Simulation summary

CsRbB2H8 (space group R-3m) / r2SCAN / r²SCAN bandgap excluding SOC: 6.05 eV
CeClF3 (space group C2/m) / r2SCAN / r²SCAN bandgap excluding SOC: 1.27 eV
C2H9NO6P2 (space group P-1) / r2SCAN / r²SCAN bandgap excluding SOC: 6.45 eV
CdCe2Cs2S6 (space group C2/m) / r2SCAN / r²SCAN bandgap excluding SOC: 1.39 eV
Al2GaAs3 (space group Cc) / r2SCAN / r²SCAN bandgap excluding SOC: 1.79 eV
LiCsN2H4S2O6 (space group P-1) / r2SCAN / r²SCAN bandgap excluding SOC: 6.18 eV
TiHfBa2O6 (space group P4mm) / r2SCAN / r²SCAN bandgap excluding SOC: 2.94 eV; vs experiment: BaHf0.5Ti0.5O3 (alloy, amorphous): optical gap 4.6 eV (film, spectroscopic ellipsometry)
RbPaSeS2 (space group P4/mmm) / r2SCAN / r²SCAN bandgap excluding SOC: 1.30 eV
Rb6Ba4Cu12Se13 (space group Im-3) / r2SCAN / r²SCAN bandgap excluding SOC: 1.07 eV
Al5C3N (space group P63mc) / r2SCAN / r²SCAN bandgap excluding SOC: 1.15 eV; vs experiment: Al5C3N (alloy, P63/mmc): band gap 2.2 eV
ScI2Br (space group Immm) / r2SCAN / r²SCAN bandgap excluding SOC: 1.87 eV
ZnMg3O4 (space group P-43m) / r2SCAN / r²SCAN bandgap excluding SOC: 3.37 eV
Sr2In2O5 (space group C2/m) / r2SCAN / r²SCAN bandgap excluding SOC: 2.22 eV
BaNb2O4 (space group Pbcm) / r2SCAN / r²SCAN bandgap excluding SOC: 0.96 eV
AlBiO3 (space group Pmc21) / r2SCAN / r²SCAN bandgap excluding SOC: 2.99 eV
ZnPO3F (space group P-1) / r2SCAN / r²SCAN bandgap excluding SOC: 4.84 eV